First-principles data

DFT-LDA gives rhombohedral KIO3 (R3m) a computed minimum direct energy gap of 1.014 eV. In experiments on KIO3 (P1), the optical gap is 4.02 eV (single crystal, 298 K, optical absorption edge).
r2SCAN+D3(BJ)-ATM predicts that Al3PSb2 (P3m1) has a computed minimum direct energy gap of 0.783 eV.
DD-r2SCANH gives Cd3ZnS3Te (Pm, monoclinic) (-0.5% equibiaxial strain in (010)) a computed minimum direct energy gap of 2.249 eV.
HISS gives AuGaTe2 (I-42d, tetragonal) a computed minimum direct energy gap of 0.685 eV and a harmonic mean of the directional hole effective masses of 0.118 m_0.
WC gives BaPb3S4 (Cmmm) a computed minimum direct energy gap of 0.843 eV.
GW (G0W0@r2SCAN) predicts that ScSiTe3 (P-31m, trigonal) has a computed minimum direct energy gap of 2.024 eV.
HSE06 hybrid DFT gives SrBaSSe (R3m, rhombohedral) a computed minimum direct energy gap of 3.424 eV.
DFT (PBEsol) predicts that ZrTiO4 (zirconium titanate) (C2, monoclinic) (-3% equibiaxial strain in (001)) has a computed minimum direct energy gap of 2.735 eV. Experimentally, unstrained ZrTiO4 (alloy, Pbcn) has a band gap of 3.65 eV (diffuse reflectance at room temperature).
r2SCAN+D3(BJ) gives AgAuGa2Se4 (I-4) a computed minimum direct energy gap of 0.286 eV.
HISS+SOC gives CsHS (cesium bisulfide) (P21/m, monoclinic) a computed minimum direct energy gap of 4.688 eV.
GLLB-SC predicts that Cs2Na2Mg4As3P (I4mm, tetragonal) (under an applied pressure of 8 GPa) has a computed minimum direct energy gap of 2.680 eV.
DFT-LDA predicts that SnGe3Se2Te2 (Cm) (remark: doubtful: the gap is so narrow that the bands may be crossed or inverted) has a computed minimum direct energy gap of 0.171 eV.